According to PET-MAD-S 1.6+D3(BJ) (machine-learned potential), H₄GaNF₄ (I4/mcm) has an enthalpy of formation of -1.7 eV atom⁻¹.

According to PBE+D3, InGa3As2Sb2 (Cmm2) has an enthalpy of formation of -0.2 eV atom⁻¹.

At the rev-vdW-DF2 level, MgSn₂O₃ (P4mm) shows an enthalpy of formation of -1.8 eV atom⁻¹.

According to r2SCAN+rVV10, Ge5S8Se2 (P-3m1) (remark: doubtful: it includes the strain energy of another functional's geometry) has an enthalpy of formation of -0.3 eV atom⁻¹.

According to r²SCAN, Zr3GeO8 (Amm2) (remark: doubtful: it includes the strain energy of another functional's geometry) has an enthalpy of formation of -3.2 eV atom⁻¹.

At the PET-OMat-S (machine-learned potential) level, NbWAl (P6̄m2) shows an enthalpy of formation of 0.2 eV atom⁻¹.

According to r²SCAN, PdAuSn8 (C222) has an enthalpy of formation of -0.1 eV atom⁻¹.

At the PBE+U level, Y₄Hf₃MnO₁₄ (R3̄m) shows an enthalpy of formation of -3.7 eV atom⁻¹.

According to PET-OMAD-S (machine-learned potential), Cs4Si3Se3 (Fmm2) has an enthalpy of formation of -0.5 eV atom⁻¹.

According to r²SCAN, Sr₂NbSnO₆ (P4/mmm) (remark: doubtful: it includes the strain energy of another functional's geometry) has an enthalpy of formation of -2.7 eV atom⁻¹.

According to GGA-PBEsol, ZrVN₂ (R3̄m) has an enthalpy of formation of -1.5 eV atom⁻¹.

According to r²SCAN, GeBi4Te7 (P-3m1) (remark: doubtful: it includes the strain energy of another functional's geometry) has an enthalpy of formation of -0.2 eV atom⁻¹. In the lab, it shows a formation enthalpy of -191 kJ/mol (quantitative DTA).

At the GGA-PBE level, PbGe₃ (R3m) shows an enthalpy of formation of 0.2 eV atom⁻¹.

At the GGA-PBE level, CuAuRe₂O₈ (I4̄) (remark: doubtful: it includes the strain energy of another functional's geometry) shows an enthalpy of formation of -1.1 eV atom⁻¹.

According to MS2, NbIrCo₂ (P4/mmm) has an enthalpy of formation of -0.4 eV atom⁻¹.

At the GGA-PBEsol level, Pb₂ZrSnO₆ (I4mm) shows an enthalpy of formation of -2.0 eV atom⁻¹.

According to LAK, HfZr₃O₈ (Pmmm) (remark: doubtful: it includes the strain energy of another functional's geometry) has an enthalpy of formation of -3.8 eV atom⁻¹.

At the r²SCAN level, InGa₂Al₃As₆ (Pm) shows an enthalpy of formation of -0.5 eV atom⁻¹.

According to r2SCAN+rVV10, Re₂CoB₂ (P4/mbm) (remark: doubtful: it includes the strain energy of another functional's geometry) has an enthalpy of formation of -0.2 eV atom⁻¹.

According to WC, CoPb (Pm3̄m) has an enthalpy of formation of 0.5 eV atom⁻¹.

According to GGA-PBEsol, Li₂BiPO₆ (R3) has an enthalpy of formation of -1.7 eV atom⁻¹.

According to PET-OMat-S (machine-learned potential), NbTe₂ (R3m) (remark: doubtful: it includes the strain energy of another functional's geometry) has an enthalpy of formation of -0.4 eV atom⁻¹.

According to PBE+U, Rb₃FeCo₂F₉ (P6₃/mmc) has an enthalpy of formation of -2.7 eV atom⁻¹.

According to GGA-PBE, CsCl-type MnHg (remark: not the ground state) has an enthalpy of formation of 0.3 eV atom⁻¹. Measurements on it find a formation enthalpy of -1 kcal/mol.